At the HSE12s level, TiCuSi (space group P63/mmc) shows a K_0 of 158 GPa.

According to r2SCAN-L, Li2NbVS4 (space group P-6m2) has a volume per atom of 15.1 Å^3/atom.

At the optB88-vdW level, Ni7PtSn8 (space group P-3m1) shows a N(E) within ~0.4 eV of E_F of 0.460 states/eV per atom.

According to r2SCAN, InGaB2P4 (space group P1) has an a-axis lattice constant of 7.322 Å, a lattice parameter b of 7.322 Å, a cell parameter along the c axis of 7.917 Å, a density ρ of 4.093 g/cm³ and an avg. NN distance r_NN of 2.140 Å.

According to MACE-MPA-0 (machine-learned potential), Ba2PdF6 (space group I4/mmm) (remark: doubtful: it relaxed to a cell whose proportions differ from the given one's by over 8%) has a C44 of 10.93 GPa, a Hill-averaged Poisson ratio of 0.364, a longitudinal wave velocity of the polycrystalline aggregate of 3.522 km s⁻¹, a polycrystalline shear wave velocity of 1.627 km s⁻¹ and a θ_D from elastic constants of 212.7 K.

According to r2SCAN, Hf2Zr3N4 (space group P-3m1) (ε_biax = -1.5% in the (0001) plane) has a volume per atom of 12.9 Å^3/atom.

According to vdW-DF3-opt2, Zr2CoGe (space group P21/m) has a volume per atom of 17.5 Å^3/atom.

According to PBEsol, CdTiP2O8 (space group C2/m) has a ΔE_f of -2.37 eV per atom.

At the PBEsol level, Mn3B4 (space group Immm) (under 8 GPa) shows a volume per atom of 7.5 Å^3/atom. As measured, Mn3B4 (Immm) at ambient pressure has a volume of 8.24 Å³/atom (diffraction).

At the r2SCAN level, scheelite-type SrMoO4 (under 12 GPa) (remark: doubtful) shows a hole conductivity effective mass (directional harmonic mean) of 2.262 mₑ.

According to rev-vdW-DF2, MgCoO2 (space group P4/mmm) (remark: not the ground state) has a net magnetic moment μ of 0.54 μ_B/atom.

At the optPBE-vdW level, Y2Cr3Al (space group R-3m) shows a volume per atom of 17.5 Å^3/atom.

According to PBEsol+DMFT, YPt2Ni (space group P4/mmm) has a largest persistent d-electron local moment in the paramagnet of 0.352 μ_B, a max. instantaneous d moment of 1.009 μ_B and a quasiparticle mass renormalization of 1.827.

According to PBEsol, Ba2HFBr2 (space group P-4m2) has a ΔE_f of -2.39 eV per atom.

According to LDA, Cu3InSnBi (space group R3) (in the unit cell of Au3InSnBi) (remark: doubtful) has a N(E) within ~0.2 eV of E_F of 0.421 states/eV per atom.

According to HSE12s, Fe3Co3Ni4 (space group P3m1) has a net magnetic moment μ of 1.96 μ_B/atom. In experiments on Fe3Co3Ni4 (alloy, Fm-3m), the saturation moment per atom is 1.459 μB (saturation magnetisation from 60-300 K extrapolated to 0 K).